DFT results

PBEsol run on tetragonal MgTaCo2 (P4/mmm) (remark: without LO-TO splitting) finished: maximum zone-center phonon frequency (no LO-TO splitting) = 312 cm⁻¹
PBEsol run on KLaSn2O6 (Imm2) (remark: without LO-TO splitting) finished: maximum zone-center phonon frequency (no LO-TO splitting) = 725 cm⁻¹
PBEsol run on AlB2-type ScB2 (P6/mmm), -1.6% biaxial strain in the (0001) plane (remark: without LO-TO splitting) finished: maximum zone-center phonon frequency (no LO-TO splitting) = 835 cm⁻¹
PBEsol run on hexagonal aluminum diboride (P6/mmm) (remark: without LO-TO splitting) finished: maximum zone-center phonon frequency (no LO-TO splitting) = 992 cm⁻¹; vs experiment: highest zone-centre phonon = 980 cm⁻¹ (hexagonal AlB2-type, Raman scattering)